First-principles data

When InGaSb2 in Cm is calculated with PET-OMat-S (machine-learned potential), the E$_{rel}$ (reference: Cm ordering, 39% unlike pairs) is 7.031 meV/atom.
When Fe3Sn in P63/mmc (no spin) is calculated with r2SCAN, the N(E) within ~0.2 eV of E$_{F}$ is 2.889 states/eV per atom.
We ran PBE on V2WNb2C5 in R-3m and found that its N(E) within ~0.2 eV of E$_{F}$ is 0.532 states/eV per atom.
When NaRbNbSe$_{2}$ in #156 is calculated with LDA (remark: doubtful: it includes the strain energy of another functional's geometry), the enthalpy of formation is -0.66 eV atom⁻¹.
We ran PET-OMat-S (machine-learned potential) on W6PtCu in Pm-3 and found that its enthalpy of formation is 0.15 eV atom⁻¹.
When PbSnTe$_{2}$ in #123 is calculated with PET-MAD-S 1.6 (machine-learned potential), the volume is 33.9 Å³ per atom.
When willemite-II Si$_{3}$N$_{4}$ (at 10 GPa) is calculated with PBE (remark: without LO-TO splitting), the highest-frequency Γ mode without LO–TO splitting is 950 cm-1. In experiments on Si3N4 (beta, P63/m) at ambient pressure, the highest zone-centre phonon is 1045 cm⁻¹ (ceramic, 300 K, micro-Raman).
We ran HSEsol on LuAl$_{3}$O$_{6}$ in #146 (-0.8% uniaxial strain along [1-100]) and found that its calculated minimum direct band gap is 6.699 eV.
We ran r2SCAN0 on MnO in #26 and found that its highest spin magnetic moment among all atomic sites is 4.463 Bohr magnetons. Experimentally, MnO (Fm-3m) has an ordered moment of 5 μB (for Mn, neutron diffraction).
When Li$_{4}$ZrS$_{3}$O in #36 is calculated with PBEsol, the hole effective mass (harmonic mean over directions) is 1.182 m₀.
When VNbO$_{4}$ in #51 is calculated with PBE (remark: without LO-TO splitting), the highest-frequency Γ mode without LO–TO splitting is 756 cm-1.
We ran PET-OMAD-S (machine-learned potential) on Mo$_{2}$Ti$_{2}$Si$_{3}$Ge in #6 (+0.5% biaxial strain in the (001) plane) and found that its total energy per atom referenced to zero strain is 0.219 meV/atom and its average in-plane normal stress (+ tensile, − compressive) is 0.471 GPa.